Q: What does PBE give for Ni (Fm-3m, no. 225)?
A: The average volume per atom is 11 Å³/atom.
Experimentally, Ni (Fm-3m) has a volume of 10.94 Å³/atom (diffraction).

Task: estimate the r2SCAN+rVV10 result for LiMgAs (P4/nmm).
Answer: theoretical bandgap energy 0.0 eV

Task: estimate the PBEsol result for Hg2MgZnS4 (P3m1) (2 + 2 superlattice).
Answer: formation energy per atom -0.6 eV per atom

Task: estimate the MACE-MPA-0 (machine-learned potential) result for AgAuPdSn (Pmn2$_{1}$, no. 31).
Answer: elastic-constant Debye temperature T$_{D}$ 154.4 K

Q: What does PBE+D3+SOC give for InGaNAs (P3m1)?
A: The D(E) averaged from about 0.4 eV below to about 0.4 eV above E$_{F}$ is 0.098 states/eV per atom.

Q: What does r²SCAN give for ordered Zr$_{0.5}$Ti$_{0.5}$MoN$_{2}$ (Pmm2, no. 25) (2 + 2 superlattice)?
A: The D(E) averaged from about 0.4 eV below to about 0.4 eV above E$_{F}$ is 0.480 states/eV per atom.

Q: What does PBEsol give for ordered Cd$_{0.25}$Hg$_{0.25}$Zn$_{0.5}$Se$_{0.5}$Te$_{0.5}$ (Pc, no. 7) (2 + 2 superlattice)?
A: The mean Hg–neighbor distance (4 nearest neighbors) is 2.695 Å and the mean Cd–neighbor distance (4 nearest neighbors) is 2.678 Å.

Q: What does PBE0@PBE give for ordered In$_{0.5}$Ga$_{0.5}$AlO$_{3}$ (Pm, no. 6) (2 + 2 superlattice)?
A: The theoretical bandgap energy is 5.0 eV.

Q: What does revPBE give for ordered Zr$_{0.5}$Ti$_{0.5}$ (P-3m1, no. 164) (4 + 4 superlattice)?
A: The D(E) averaged from about 0.4 eV below to about 0.4 eV above E$_{F}$ is 1.285 states/eV per atom.

Q: What does PBE give for FeNiSeTe (P3m1) (3 + 3 superlattice)?
A: The D(E) averaged from about 0.4 eV below to about 0.4 eV above E$_{F}$ is 0.982 states/eV per atom, the spin polarization near E$_{F}$ is -33.89 % and the maximum site-projected spin moment is 2.388 μB.

Task: estimate the r2SCAN+D3(BJ) result for CsAuO (Cmcm, no. 63).
Answer: average volume per atom 30 Å³/atom
Experimentally, CsAuO (I4/mmm) has a volume of 26.54 Å³/atom (diffraction).

Task: estimate the SevenNet-l3i5 (machine-learned potential) result for Cs$_{2}$HgPbF$_{6}$ (P4/mmm, no. 123) (1 + 1 superlattice).
Answer: average volume per atom 22 Å³/atom

Task: estimate the HSE06 result for a 2D sheet of InSbSe$_{2}$Te (two layers, turned 180°, Te over Se).
Answer: theoretical bandgap energy 0.2 eV

Q: What does PW91 give for 3C-Ag?
A: The average volume per atom is 18 Å³/atom.
In the lab, Ag (Fm-3m) shows a volume of 16.87 Å³/atom (diffraction).

Task: estimate the LDA result for full-Heusler Co$_{2}$FeSi (remark: doubtful).
Answer: D(E) averaged from about 0.4 eV below to about 0.4 eV above E$_{F}$ 0.879 states/eV per atom and spin polarization near E$_{F}$ -50.17 %

Task: estimate the PBE result for Li$_{2}$NbBiO$_{6}$ (R32, no. 155) (2 + 2 superlattice).
Answer: hole effective mass (harmonic mean over directions) 4.690 m_e

Task: estimate the LAK result for In$_{2}$Ga$_{2}$P$_{2}$BiSb (P3m1, no. 156) (1 + 1 superlattice).
Answer: D(E) averaged from about 0.4 eV below to about 0.4 eV above E$_{F}$ 0.186 states/eV per atom

Task: estimate the LDA result for a 2D sheet of TaSTe (two layers, parallel, S over S) (remark: doubtful).
Answer: work function 4.4 eV

Task: estimate the LDA result for a two-dimensional structure of AsBrCd2 (two monolayers in the same orientation, cadmium above cadmium) (remark: doubtful).
Answer: work function 4.8 eV

Q: What does PBE+D3 give for a 2D sheet of Sb$_{2}$Te$_{3}$ (two layers, turned 180°, Te over Sb)?
A: The theoretical bandgap energy is 0.5 eV.

Q: What does PET-OMat-S (machine-learned potential) give for ordered CoNiSi$_{0.5}$Ge$_{1.5}$ (Pm, no. 6) (1 + 1 superlattice)?
A: The isotropic shear modulus μ (Hill approximation) is 64.26 GPa, the polycrystalline Young's modulus (Hill) is 169.2 GPa and the maximum zone-centre vibrational frequency of the computational cell is 380.7 cm-1.

Task: estimate the rev-vdW-DF2 result for a sheet of SnBiSbTe4 (two layers, parallel, Te over a deeper Te) (remark: doubtful).
Answer: ionization energy 5.0 eV

Task: estimate the GLLB-SC result for CaPbCl$_{4}$ (R-3m, no. 166) (1 + 1 superlattice) (remark: doubtful).
Answer: hole effective mass (harmonic mean over directions) 1.095 m_e

Task: estimate the PBE result for Hf$_{2}$CoP (P2$_{1}$/m, no. 11).
Answer: formation energy per atom -0.9 eV per atom